[GGA-PBE] selenium (Pmma): bulk modulus = 36 GPa [experimental value: Se (hexagonal, P3121): bulk modulus = 9.27 GPa (piston displacement)]
[rev-vdW-DF2] SnSeTe (P3m1), fixed PtSeTe cell: D(E) averaged from about 0.2 eV below to about 0.2 eV above E_F = 0.398 states/eV per atom, average v_F = 9.560 10⁵ m/s
[GGA-PBEsol] Li₈GeO₆ (R3̄): average electron effective mass = 0.65 m_e
[GGA-PBEsol] WTaCN (R3m): mean atomic volume = 10.7 Å³/atom
[DFT-LDA] SbScSe2Te (R3m): heat of formation = -0.81 eV/atom
[PET-OMAD-S (machine-learned potential)] MoHfN₂ (P6̄m2), (0001)-plane biaxial strain: -1.5%: strain energy = 9.602 meV atom⁻¹, mean biaxial stress (tension positive) = -8.613 GPa
[GGA-PBEsol] SnSi₂Ge₃ (Imm2), -1% [010] uniaxial strain: strain energy = 0.909 meV atom⁻¹, uniaxial stress (+ tensile, − compressive) = -1.253 GPa
[rev-vdW-DF2] AlB₃P₄ (Imm2): heat of formation = 0.08 eV/atom
[GGA-PBEsol] silicon dioxide (P6₄22), +4.5% (0001) biaxial strain, out-of-plane dimension fixed: average electron effective mass = 0.50 m_e [experimental value: SiO2 (amorphous): electron mass = 0.5 m_e (film, tunnelling effective mass, thermally grown thin oxide, Fowler-Nordheim tunnelling)]
[GGA-PBEsol] CdMg₃O₄ (Pm3̄m), (110)-plane biaxial strain: -1%: static dielectric constant = 17.4
[PBE+U] Pb₃CoAg₁₀O₁₂ (C2): total magnetic moment per atom = 0.15 Bohr magnetons per atom
[PBE+D3(BJ)] AlInN₂ (P3m1), (0001)-plane biaxial strain: +2%: strain energy = 9.674 meV atom⁻¹, mean biaxial stress (tension positive) = 5.791 GPa
[GGA-PBE] Al₄Mg₃ (C2/m), (001)-plane biaxial strain: +1%: Fermi-level density of states = 0.364 states/eV per atom
[GGA-PBEsol] In₅AgTe₈ (C2), pressure: 1 GPa (remark: doubtful: the gap is so narrow that the bands may be crossed or inverted): calculated direct gap E_g,dir = 0.106 eV [experimental value: In5AgTe8 (alloy, I-42m) at ambient pressure: band gap = 0.99 eV (UV-vis absorption)]
[optB88-vdW] Ag₂Li (P3̄m1): Debye temperature derived from elastic moduli = 221.8 K
[HSE] GeBiSb₃Se₇ (P3m1) (remark: doubtful: the step to a band edge, which was taken from another method's bands, may not hold here): calculated bandgap energy = 0.29 eV
[GGA-PBEsol] NbTaP₂ (Pmm2), (001)-plane biaxial strain: -2%: mean atomic volume = 15.2 Å³/atom
[GGA-PBE] Sn₂Si₂Ge₃C (Cm), (100)-plane biaxial strain: -1.5%: mean atomic volume = 21.6 Å³/atom
[GGA-PBEsol] germanium(IV) nitride (I4̄3d), fixed Zr₃N₄ cell: calculated bandgap energy = 2.38 eV
[GGA-PBEsol] NiZnTi2O6 (R3): a = 5.036 Å, cell parameter along the c axis = 13.69 Å, crystal density = 5.231 g/cc, ⟨d_NN⟩ = 1.903 Å, d_min(Zn–first shell) = 2.008 Å, largest Zn–ligand distance in the first coordination shell = 2.216 Å
[GGA-PBEsol] Al₃Ta₃C₅ (P6₃/mmc), pressure: 5 GPa: D(E) averaged from about 0.4 eV below to about 0.4 eV above E_F = 0.249 states/eV per atom
[GGA-PBE] PtZrGe (F4̄3m): wavenumber of the lowest-lying optical phonon at the Brillouin zone centre (negative if imaginary) = 169.9 1/cm, ε_∞ (isotropic average) = 17.80, directionally averaged long-wavelength refractive index = 4.219, linear birefringence (e-ray index minus o-ray index) = 0.000
[r²SCAN] Al₂YLaO₆ (R32), +2.4% [112̄0] uniaxial strain: directionally averaged long-wavelength refractive index = 2.037
[GW (G0W0@PBEsol)] SiGe (P3m1), -0.75% biaxial strain in the (0001) plane: calculated direct gap E_g,dir = 1.728 eV